Q: What does r2SCAN+rVV10 give for TaWS3Te in No. 156?
A: The mean density of states in a window of roughly ±0.2 eV centred on E_F is 0.414 states/eV per atom.

Q: What does PBEsol give for Zr4CN3 in No. 65 (+0.75% equibiaxial strain in (001))?
A: The mean density of states in a window of roughly ±0.2 eV centred on E_F is 0.288 states/eV per atom.

Task: estimate the PBEsol+U result for SnOS in P4/nmm.
Answer: mean density of states in a window of roughly ±0.2 eV centred on E_F 0.445 states/eV per atom

Q: What does LDA give for CdSnSe2 in No. 99?
A: The mean density of states in a window of roughly ±0.2 eV centred on E_F is 0.266 states/eV per atom and the ⟨v_F⟩ is 4.383 10⁵ m/s.

In the lab, Fe0.5Cu0.5 (alloy, Fm-3m) shows an ordered moment of 2.35 μB (for Fe, low-temperature saturation magnetization).
Q: What does LAK give for FeCu in R-3m?
A: The mean density of states in a window of roughly ±0.2 eV centred on E_F is 0.572 states/eV per atom, the ⟨v_F⟩ is 4.970 10⁵ m/s, the spin polarization near E_F is -55.79 % and the highest spin magnetic moment among all atomic sites is 2.900 Bohr magnetons.

Q: What does r2SCAN give for SiGe in No. 119 (under 2 GPa pressure)?
A: The mean density of states in a window of roughly ±0.2 eV centred on E_F is 0.332 states/eV per atom, the ⟨v_F⟩ is 13.80 10⁵ m/s and the enthalpy difference with respect to wurtzite is 362.9 meV per atom.

Q: What does revPBE give for a two-dimensional (2D) nanosheet of Nb2MoReSeS7 (+1.5% in-plane biaxial strain)?
A: The mean density of states in a window of roughly ±0.2 eV centred on E_F is 0.267 states/eV per atom.

Q: What does PBE give for Cu2CdPb in No. 225?
A: The mean density of states in a window of roughly ±0.2 eV centred on E_F is 0.314 states/eV per atom and the ⟨v_F⟩ is 11.22 10⁵ m/s.

Task: estimate the rSCAN result for Pt2ZnAg in No. 123.
Answer: mean density of states in a window of roughly ±0.2 eV centred on E_F 0.423 states/eV per atom

Task: estimate the r2SCAN result for SnP (tin monophosphide) in No. 107.
Answer: mean density of states in a window of roughly ±0.2 eV centred on E_F 0.244 states/eV per atom and ⟨v_F⟩ 13.82 10⁵ m/s

Q: What does PBEsol give for RhCo in No. 187 (-2% equibiaxial strain in (0001))?
A: The mean density of states in a window of roughly ±0.2 eV centred on E_F is 1.169 states/eV per atom, the ⟨v_F⟩ is 3.498 10⁵ m/s, the spin polarization near E_F is -14.80 % and the highest spin magnetic moment among all atomic sites is 1.917 Bohr magnetons.

When unstrained TiN (NaCl type, Fm-3m) is measured, the Young's modulus is 390 GPa. When unstrained TiN (cubic, Fm-3m) is measured, the shear modulus is 192 GPa.
Q: What does PBEsol give for TiN (titanium mononitride) in No. 225 (using the InN cell parameters)?
A: The mean density of states in a window of roughly ±0.2 eV centred on E_F is 0.640 states/eV per atom, the ⟨v_F⟩ is 5.105 10⁵ m/s, the Hill shear modulus is 56.61 GPa, the VRH-averaged elastic modulus E is 126.4 GPa, the C11 is 78.32 GPa and the C12 is 43.27 GPa.